DFT results

| Compound | Space group | Case | Functional | Remark | Result | lab value |
|---|---|---|---|---|---|---|
| calcium boride (CaB6) | Pm-3m | - | r2SCAN+D3 | - | elastic constant C33 463 GPa; elastic constant C44 46.5 GPa; elastic constant C66 46.5 GPa | - |
| rock-salt RbF | Fm-3m | - | LDA | - | computed Eg (direct) 5.92 eV | optical gap 9.5 eV (lowest absorption peak) |
| orthoferrosilite (FeSiO3) | - | - | LAK | - | heat of formation -2.4 eV atom⁻¹ | formation enthalpy -1194 kJ/mol (ferrosilite, 298 K) |
| Fe-V-Sn compound Fe2VSn | Fm-3m | - | BEEF-vdW | in its own antiferromagnetic order | net magnetic moment μ 0.0 Bohr magnetons per atom | - |
| yttrium nickel silicide (YNiSi3) | Cmmm | - | optB86b-vdW | - | heat of formation -0.7 eV atom⁻¹ | - |
| Rb2AgVS4 | Fddd | - | r²SCAN | - | unit-cell parameter a 5.818 Å; unit cell dimension b 13.500 Å; lattice parameter c 23.324 Å | a = 5.82, b = 13.359, c = 23.184 Å (diffraction, on the paper's own axes) |
| Er-Pd-Bi compound ErPdBi | F-43m | - | LAK | - | heat of formation -0.8 eV atom⁻¹ | - |
| YBCO (Ba2YCu3O7) | - | - | revPBE | - | average volume per atom 14 Å3/atom | volume 13.24 Å³/atom (diffraction) |
| orthorhombic SiP | Cmc21 | on the r2SCAN+rVV10 structure | r2SCANh | - | computed Eg (direct) 2.06 eV | band gap 1.71 eV |
| Ba4Ge3S9Cl2 | P63 | - | MS2 | - | heat of formation -1.5 eV atom⁻¹ | - |
| NiAs-type NiS | - | - | B3LYP | - | local spin moment on Ni 1.42 Bohr magnetons | ordered moment 1.5 μB (B8, for Ni, 0 K) |
| tetragonal PtS | - | - | PET-OMat (a learned potential that was trained on PBE), at its own relaxed structure and not DFT's | - | average volume per atom 19 Å3/atom | volume 18.36 Å³/atom (diffraction) |
| Cs2MgSn3Se8 | P212121 | - | optB86b-vdW | - | computed Eg (direct) 1.07 eV | band gap 1.92 eV (orthorhombic) |
| goslarite (ZnSO4·7H2O) | - | - | r2SCAN+D3 | - | aggregate shear modulus 11.4 GPa; aggregate Young's modulus 30.2 GPa; Poisson's ratio of a randomly oriented polycrystal 0.328; elastic constant C11 41.1 GPa; elastic constant C12 24.6 GPa; elastic constant C13 24.0 GPa | - |
| antiperovskite Fe4N | - | - | r²SCAN | - | net magnetic moment μ 2.2 Bohr magnetons per atom | saturation moment per atom 1.8 μB (γ', 0 K) |
| alpha-CsCl | Pm-3m | based on the r²SCAN-rVV10 crystal structure | r²SCAN | - | clamped-ion dielectric permittivity ε(∞) 2.77 | electronic permittivity 2.62 |
| chromium oxide (Cr2O3) | R-3c | - | GGA-PBE | - | unit-cell parameter a 4.938 Å; lattice parameter c 13.807 Å | a = 4.961 Å (corundum, 298 K) |
| yttrium vanadium oxide (YVO4) | I41/amd | - | MS2 | - | average volume per atom 13 Å3/atom | volume 13.28 Å³/atom (diffraction) |
| KCu4AsS4 | P21 | - | HSEsol | - | average volume per atom 19 Å3/atom | volume 19.65 Å³/atom (293 K, diffraction) |
| rock-salt NiO | - | - | r2SCAN+rVV10 | with HSE06's ε∞ | highest Γ phonon frequency (with NAC) 605 cm⁻¹; ωLO(Γ) 605 cm⁻¹ | zone-centre LO phonon 580 cm⁻¹ |
| paratellurite (TeO2) | - | - | BLYP | - | unit-cell parameter a 5.152 Å; lattice parameter c 7.812 Å | a = 4.81, c = 7.613 Å (paratellurite, tetragonal) |
| InBr3 | C2/m | - | rev-vdW-DF2 | - | unit-cell parameter a 6.770 Å; unit cell dimension b 11.719 Å; lattice parameter c 6.705 Å; beta 109.16 degrees | a = 6.646, b = 11.641, c = 6.633 Å (diffraction, on the paper's own axes) |
| rock-salt BaS | Fm-3m | - | r2SCAN+rVV10 | - | elastic constant C33 106 GPa; elastic constant C44 18.6 GPa; elastic constant C66 18.6 GPa | - |
| fcc Ir | - | - | r2SCAN+D4 | - | net magnetic moment μ 0.0 Bohr magnetons per atom | - |
| Ca2CuO3 | Immm | - | r²SCAN | - | aggregate shear modulus 70.8 GPa; Poisson's ratio of a randomly oriented polycrystal 0.263; elastic constant C11 194 GPa; elastic constant C12 38.1 GPa; elastic constant C13 51.8 GPa; elastic constant C33 277 GPa | - |
| cadmoindite (CdIn2S4) | - | - | B3LYP | of the electrons alone, at long wavelengths | refractive index 2.51; double refraction 0.000 | refractive index 2.55 |
| barium ruthenium oxide (Ba4Ru3O10) | Cmce | - | PBE0 | - | computed Eg (direct) 2.40 eV | - |
| delafossite CuGaO2 | R-3m | - | revTPSS | - | unit-cell parameter a 2.977 Å; lattice parameter c 17.267 Å | a = 2.977, c = 17.171 Å (delafossite) |
| copper chromium oxide (CuCrO2) | R-3m | - | optB88-vdW | - | average volume per atom 11 Å3/atom | volume 10.91 Å³/atom (diffraction) |
| europium selenide (EuSe2) | I4/mcm | - | r²SCAN | - | cohesive energy 3.97 eV atom⁻¹ | - |
| stannite Cu2ZnGeSe4 | I-42m | - | HSE06+D3 | - | computed band gap 1.0 eV | Cu2ZnGeSe4 (phase not stated): band gap 1.63 eV (direct) |
| V2CAs | P63/mmc | - | vdW-DF-cx | - | unit-cell parameter a 3.081 Å; lattice parameter c 11.288 Å | a = 3.11, c = 11.3 Å (MAX phase) |